Formula & Symmetry & Theory & Result & experimental value \\
\hline
Cs2RbPaSe4 & P2/m, monoclinic & DFT-HSE06 & calculated lowest direct bandgap 2.37 eV; calculated Eg (with SOC) 1.97 eV; calculated lowest direct energy gap with spin–orbit effects 2.13 eV & - \\
KPdRhF6 & Imma, orthorhombic & DFT-HSE06 & calculated lowest direct bandgap 3.19 eV & - \\
Fr2USe4 & I4/mmm & DFT-HSE06 & calculated lowest direct bandgap 0.93 eV; calculated Eg (with SOC) 0.48 eV; calculated lowest direct energy gap with spin–orbit effects 0.48 eV & - \\
MgZnNiF6 & P-31c, trigonal & DFT-HSE06 & calculated lowest direct bandgap 6.55 eV & - \\
CuTaO3 & C2/m, monoclinic & DFT-HSE06 & calculated lowest direct bandgap 2.93 eV; calculated Eg (with SOC) 2.85 eV; calculated lowest direct energy gap with spin–orbit effects 2.89 eV & CuTaO3 (R-3c): band gap 2.23 eV (powder, diffuse reflectance) \\
Tl2BaO2 & R-3m, rhombohedral & DFT-HSE06 & calculated lowest direct bandgap 2.58 eV; calculated Eg (with SOC) 2.27 eV; calculated lowest direct energy gap with spin–orbit effects 2.49 eV & - \\
K2HgAcF8 & P-1, triclinic & DFT-HSE06 & calculated lowest direct bandgap 2.38 eV; calculated Eg (with SOC) 2.12 eV & - \\
SrSnB12 & Fm-3m, cubic & DFT-r2SCAN & calculated lowest direct bandgap 0.53 eV; calculated Eg (with SOC) 0.53 eV & - \\
Am(OH)2Cl & P2_1/m, monoclinic & DFT-HSE06 & calculated lowest direct bandgap 3.40 eV & - \\
Pd2SnO6 & C2/m, monoclinic & DFT-HSE06 & calculated lowest direct bandgap 3.21 eV; calculated Eg (with SOC) 2.86 eV; calculated lowest direct energy gap with spin–orbit effects 3.21 eV & - \\
InAsO3 & Pnma, orthorhombic & DFT-HSE06 & calculated lowest direct bandgap 3.47 eV; calculated Eg (with SOC) 3.32 eV & - \\
Mg2B2O5 & P1 & DFT-HSE06 & calculated lowest direct bandgap 6.91 eV; calculated Eg (with SOC) 6.52 eV & - \\